First-principles data

At the r2SCAN+rVV10 level, La6Ge2I5Br2 [C2/m] shows an ω_p,max/ω_p,mid of 1.6.
According to DFT-r2SCAN, CsB(OH)4·2H2O [#114] has a formation energy from the elements of -1.43 eV per atom.
According to r2SCAN+rVV10, Pb3Te2Se [#164] has a formation energy from the elements of -0.54 eV per atom.
At the DFT-PBEsol level, RbNaMg2F6 [I4mm] shows a mass density of 3.52 g/cm3.
According to DFT-PBEsol, ZrVO3(PO4) [#147] has a static ε_r of 11.2.
According to DFT-r2SCAN, Li19Nb3Rh2Te5 [P4mm] (wavelength: 633, thickness: 10) has a spectrally averaged (400–700 nm) volume-normalised absorption of a small nanosphere in water of 26.0 μm² per μm³, a spectrally averaged (700–1350 nm) volume-normalised absorption of a small nanosphere in water of 18.4 μm² per μm³ and an average interband ε_2 from 800 to 2500 nm of 16.8.
At the DFT-r2SCAN level, NaYGeSe4 [P21] shows a volume of 27.8 A^3/atom.
According to linear response in PBEsol, BaCuS2 [#129] has an electron-phonon coupling constant of 0.33.
As measured, ThO2 (Fm-3m) has an electronic permittivity of 4.7 (295 K, infrared ellipsometry). According to HSE06, on the structure from r2SCAN, fluorite thoria has an ion-clamped dielectric constant from the HSE06 hybrid functional of 4.26.
According to derived from HSE06 and from r2SCAN's bands fitted to HSE06's (with spin-orbit coupling), NaScS2 [#141] (temperature: 300, bands: hse06, carriers: holes, doping: 19) has a calculated band-gap energy (incl. SOC) of 2.47 eV.
According to G0W0 with spin-orbit coupling, LiGaH4 [Cmcm] has a calculated energy gap of 6.87 eV.
According to DFT-r2SCAN, TcRu2RhB6 [#187] has a formation energy from the elements of -0.38 eV per atom.